We ran r2SCAN on Ga<sub>3</sub>AlP<sub>2</sub>As<sub>2</sub> in #156 (+1.6% uniaxial deformation along [1-100]) and found that its frequency of the lowest Γ-point optical mode (negative values denote imaginary frequencies) is 53.52 cm-1.

We ran PET-OMAD-S (machine-learned potential) on Ca3Al2Te6 in R3 (-3% biaxial strain in the (0001) plane) and found that its volume is 35.2 Å3/atom.

When rhombohedral KNbO<sub>3</sub> is calculated with HSE06, the calculated band gap E<sub>g</sub> is 3.63 eV.

We ran PBEsol on Mn2Fe2PdPt in P2/m (on the lattice of Mn2Fe2PdNi) (remark: doubtful) and found that its frequency of the lowest Γ-point optical mode (negative values denote imaginary frequencies) is 108.7 cm-1.

When PbFCl-type BaFCl (under +3.6% shear between [001] and [110]) is calculated with r2SCAN+D4 (remark: without LO-TO splitting), the maximum zone-center phonon frequency (no LO-TO splitting) is 288 cm-1.

We ran WC on AuRhCuZn in F-43m and found that its DOS near E<sub>F</sub> (about ±0.2 eV) is 0.217 states/eV per atom and its average Fermi velocity is 8.097 10⁵ m/s.

We ran PBEsol on Rb<sub>2</sub>AuI in #63 and found that its G<sub>VRH</sub> is 6.26 GPa, its E<sub>VRH</sub> is 15.84 GPa, its Poisson's ratio (Hill) is 0.264, its longitudinal wave speed c<sub>L</sub> in a polycrystal is 1.995 km/s and its aggregate shear-wave velocity V<sub>S</sub> is 1.129 km/s.

When Ti3TaC in Pm-3m is calculated with HSE06, the frequency of the lowest Γ-point optical mode (negative values denote imaginary frequencies) is 99.80 cm-1.

We ran MACE-MPA-0 (machine-learned potential) on Cs<sub>2</sub>KAuF<sub>6</sub> in #225 (fixed Cs<sub>2</sub>KCuF<sub>6</sub> cell) and found that its frequency of the lowest Γ-point optical mode (negative values denote imaginary frequencies) is -48.38 cm-1.

When SiGe in #44 ((001)-plane biaxial strain: -0.8%) is calculated with evGW0@r2SCAN, the calculated minimum direct band gap is 0.887 eV.

We ran HSE06 on Cu2HgSiSTe2Se in Cm and found that its m<sub>h</sub>* (harmonic average over directions) is 0.242 m_e and its mixing energy relative to Cu<sub>2</sub>HgSiSSe<sub>3</sub> and Cu<sub>2</sub>HgSiSTe<sub>3</sub> in the Cm structure is 12.04 meV per atom.

When ScAlN<sub>2</sub> in #12 is calculated with r2SCAN, the mean distance between the scandium site and the 4 closest atoms is 2.127 Å.

We ran PBEsol on In<sub>4</sub>GaPSb<sub>4</sub> in #160 and found that its elastic-constant Debye temperature T<sub>D</sub> is 214.7 K.

When HfZrAu<sub>2</sub> in #99 is calculated with r2SCAN, the basal-plane ρλ is 12.76 10⁻¹⁶ Ω m² and the c-axis resistivity–mean free path product is 21.51 10⁻¹⁶ Ω m².

When Ba<sub>2</sub>CoO<sub>3</sub> in #71 is calculated with BEEF-vdW, the DOS near E<sub>F</sub> (about ±0.2 eV) is 0.405 states/eV per atom and the spin polarization near the Fermi level is -74.62 %.

When Ti3WRu4 in Pmmm is calculated with PBEsol (remark: without LO-TO splitting), the maximum zone-center phonon frequency (no LO-TO splitting) is 277 cm-1.

When Ta<sub>2</sub>NbIr in #225 is calculated with PBEsol, the DOS near E<sub>F</sub> (about ±0.2 eV) is 0.435 states/eV per atom and the average Fermi velocity is 3.650 10⁵ m/s.

We ran PBEsol on BaNiO3 in P63mc, No. 186 (-1% isotropic strain within the (0001) plane) and found that its unit-cell edge length a is 5.531 Å, its c is 4.804 Å, its crystal density is 6.367 g/cm³, its nearest-neighbor distance averaged over all atoms is 2.047 Å, its smallest first-neighbour distance of oxygen is 1.865 Å and its longest O–X distance (X = first-shell neighbor) is 1.868 Å. In experiments on unstrained BaNiO3 (P63mc), a = 5.631, c = 4.808 Å (diffraction).

We ran B1WC on BeCu<sub>2</sub>GeS<sub>4</sub> in #121 and found that its volume is 16.8 Å3/atom.

We ran r2SCAN-L on Sc<sub>3</sub>SeS<sub>2</sub> in #63 and found that its volume is 18.8 Å3/atom.

We ran HSE06 on BaRuAs in #129 ((001)-plane biaxial strain: -2%) (remark: without LO-TO splitting) and found that its maximum zone-center phonon frequency (no LO-TO splitting) is 292 cm-1.

When ZrNi<sub>2</sub>Sb in #194 is calculated with LDA, the volume is 15.2 Å3/atom.

We ran r2SCAN+D3(BJ) on B<sub>2</sub>Se<sub>2</sub>ClF in #38 (remark: doubtful) and found that its CBM effective mass is 0.64 m_e.

We ran PET-OMat-S (machine-learned potential) on Cu4ZnGe2 in P4/mmm (remark: without LO-TO splitting) and found that its maximum zone-center phonon frequency (no LO-TO splitting) is 238 cm-1.